According to PBEsol, tetragonal Ir<sub>2</sub>Cu (P4/mmm) has a formation energy per atom of 0.91 eV per atom.
According to PBE, tetragonal SrCo<sub>2</sub>ZrO<sub>6</sub> (P4/mmm) (remark: doubtful: it includes the strain energy of another functional's geometry) has a formation energy per atom of -2.01 eV per atom.
At the PBE level, LaTiAl2O6 (P4/mmm) shows a formation energy per atom of -2.78 eV per atom.
When Li2Ca (P63/mmc) is measured, the formation enthalpy is -0.028 eV per atom (by solution calorimetry). According to PBEsol, cubic Li<sub>2</sub>Ca (Fd-3m) has a formation energy per atom of -0.02 eV per atom.